C2H14F4O5SZr (P-1): calculated and measured properties

Volume. Measurements give 9.93 Å³/atom (293 K, diffraction). Calculations give 9.13 Å³/atom with r2SCAN+rVV10, 9.546 Å³/atom with SevenNet-0+D3(BJ) (machine-learned potential) and 9.416 Å³/atom with rVV10.